Calculated properties

With r2SCAN, we obtain for ZrPS [No. 129] a volume of 17.0 Å³/atom.
Calculations on Cu2CoY8 [No. 12] with r2SCAN yield a volume of 25.9 Å³/atom.
With r2SCAN, we obtain for AlAgTi [No. 74] a volume of 16.8 Å³/atom.
With r2SCAN, we obtain for GaAu3Ag [No. 11] a volume of 17.5 Å³/atom.
Calculations on CeK2RbCl6 [No. 14] with r²SCAN+U yield a volume of 34.0 Å³/atom.
Calculations on BaCa2Ge4 [Immm] with r2SCAN yield a volume of 26.1 Å³/atom.
Calculations on Ba2Pd2Bi3 [Cmcm] with r²SCAN+rVV10 yield a volume of 29.4 Å³/atom.
With r2SCAN, we obtain for RbC4O2N2H3S [No. 12] a volume of 13.0 Å³/atom. Measurements on it find a volume of 12.85 Å³/atom (300 K, diffraction).
Calculations on VAg2RbBr6 [No. 1] with r²SCAN+U+rVV10 yield a volume of 28.9 Å³/atom.
Calculations on InEr3Na4O8 [No. 166] with r2SCAN yield a volume of 13.1 Å³/atom.
Calculations on ZnFe3Nb2 [No. 194] with r2SCAN yield a volume of 13.8 Å³/atom.
Calculations on FrK4H5 [C2/m] with r²SCAN+rVV10 yield a volume of 24.4 Å³/atom.
With r2SCAN, we obtain for Mo2W3V [No. 65] a volume of 15.4 Å³/atom.
Calculations on NaReH2Cl8 [P-1] with r²SCAN+rVV10 yield a volume of 22.6 Å³/atom.
Calculations on Cd2BiK3O6 [No. 12] with r2SCAN yield a volume of 15.2 Å³/atom.
With r²SCAN+rVV10, we obtain for Bi5MnCe3 [No. 193] a volume of 28.7 Å³/atom. Measurements on Bi5MnCe3 (P63/mcm) find a volume of 28.70 Å³/atom (193 K, diffraction).
Calculations on Mo2Ni3Ir4 [C2/m] with r2SCAN yield a volume of 13.3 Å³/atom.
With r²SCAN+rVV10, we obtain for UTlRb2Te4 [No. 10] a volume of 38.9 Å³/atom.
With r2SCAN, we obtain for CrAgSe2 [No. 166] a volume of 19.9 Å³/atom. Measurements on CrAgSe2 (R3m) find a volume of 20.74 Å³/atom (300 K, diffraction).
Calculations on Nb5S2 [No. 15] with r2SCAN yield a volume of 16.4 Å³/atom.
Calculations on LaHfTaIr2 [I-4m2] with r2SCAN yield a volume of 21.7 Å³/atom.
With r2SCAN, we obtain for FeIr2Cu [R-3m] a volume of 13.2 Å³/atom.
With r2SCAN, we obtain for V3CSe3 [No. 11] a volume of 16.6 Å³/atom.
With r²SCAN+rVV10, we obtain for BaTi4Se8 [R-3m] a volume of 27.0 Å³/atom.